GW (G0W0@PBE) run on zinc-blende SnC (F-43m) finished: computed electronic band gap = 1.08 eV
PBE0@PBE run on ordered Ge0.5Si2.5N4 (Pm, monoclinic), +3% uniaxial strain along [010] finished: computed electronic band gap = 5.63 eV
HSE06@PBE run on GaTe, sheet finished: computed electronic band gap = 2.02 eV
r2SCAN+rVV10 run on AlBN2 (R3m, rhombohedral) finished: computed electronic band gap = 3.63 eV
r²SCAN run on TaCr3CN3 (P3m1, trigonal), +1.6% uniaxial strain along [0001] finished: computed electronic band gap = 0.00 eV
rev-vdW-DF2 run on SnTaS2Se2 (P3m1) finished: computed electronic band gap = 0.00 eV
GGA-PBE run on AuNi7 (P4/mmm, tetragonal), -4.5% biaxial strain in the (001) plane finished: computed electronic band gap = 0.00 eV
LAK run on WNbGeSi3 (Cm, monoclinic), at 8 GPa finished: computed electronic band gap = 0.00 eV
GGA-PBE run on CuPdCs2F6 (Fm-3m, cubic) finished: computed electronic band gap = 0.00 eV
r2SCAN+rVV10 run on TiMoSe2Te2 (Pm) finished: computed electronic band gap = 0.00 eV
RPBE run on AuLi2Ge (F-43m, cubic), -0.8% uniaxial strain along [001] finished: computed electronic band gap = 0.00 eV
vdW-DF-cx run on 2H-MoTe2 (P6_3/mmc, hexagonal), +2% uniaxial strain along [11-20] finished: computed electronic band gap = 0.67 eV [expt.: unstrained MoTe2 (2H, P63/mmc): band gap 1.0 eV]
r2SCANh run on V2ZnCdO7 (C2, monoclinic) finished: computed electronic band gap = 3.57 eV
r²SCAN run on Sn3Cd2MgO6 (P4mm, tetragonal) (remark: doubtful: the gap is so narrow that the bands may be crossed or inverted) finished: computed electronic band gap = 0.12 eV
HSE06@PBE run on HfPb2GeSi2N8 (Cm, monoclinic), on the lattice of Sn2HfGeSi2N8 finished: computed electronic band gap = 1.52 eV
RPBE run on Zr2GeSiO8 (I-4, tetragonal), -1% biaxial strain in the (001) plane finished: computed electronic band gap = 4.29 eV
DFT-LDA run on Mn2CsP2 (I4/mmm, tetragonal), +1.6% biaxial strain in the (001) plane finished: computed electronic band gap = 0.00 eV
HSE run on Zn2MgO3 (I-4m2, tetragonal), -2.4% biaxial strain in the (001) plane finished: computed electronic band gap = 3.16 eV [expt.: Zn2MgO3 (alloy, P63mc): band gap 3.99 eV (film, optical transmission)]
B3PW91 run on AlB3Sb4 (P-43m, cubic), +4.5% shear strain between [001] and [110] (remark: doubtful: the step to a band edge, which was taken from another method's bands, may not hold here) finished: computed electronic band gap = 0.63 eV
PBE0 run on AlIn3Sc2N6 (Pmmm, orthorhombic) finished: computed electronic band gap = 2.63 eV
PBE0@PBE run on Mo3WS5Se3 (Pm, monoclinic), +6.75% shear strain between [010] and [001] finished: computed electronic band gap = 1.85 eV
DFT-LDA run on SnGe2SiO8 (C2/m), -3% biaxial strain in the (001) plane finished: computed electronic band gap = 2.77 eV
HSE06@PBE run on Li2CaSiO4 (P3121), +1.2% uniaxial strain along [0001] finished: computed electronic band gap = 6.63 eV
HSE run on ScLaSb2O6 (R3m, rhombohedral) finished: computed electronic band gap = 4.58 eV
GW (G0W0@PBE) run on Ti2CaBaO6 (Amm2, orthorhombic) finished: computed electronic band gap = 3.83 eV
GW (G0W0@PBE) run on AlSb, -1% uniaxial strain along [111] finished: computed electronic band gap = 1.61 eV [expt.: unstrained AlSb (sphalerite, F-43m): band gap 1.58 eV (300 K, indirect)]
HSE run on Cu2HOI (Pnma, orthorhombic) finished: computed electronic band gap = 2.32 eV
revPBE run on InCu (R-3m, rhombohedral) finished: computed electronic band gap = 0.00 eV
rVV10+U run on BiCuBr4 (Cmmm, orthorhombic) finished: computed electronic band gap = 1.48 eV
GW (G0W0@PBE) run on CdI2-type HfSe2, +3.6% shear strain between [11-20] and [0001] finished: computed electronic band gap = 0.80 eV [expt.: unstrained HfSe2 (P-3m1): band gap 1.1 eV]
mBJ run on Si3GeN4SeO (P1) finished: computed electronic band gap = 4.54 eV
r²SCAN run on Na2TaSbO6 (Fm-3m), at 12 GPa finished: computed electronic band gap = 4.40 eV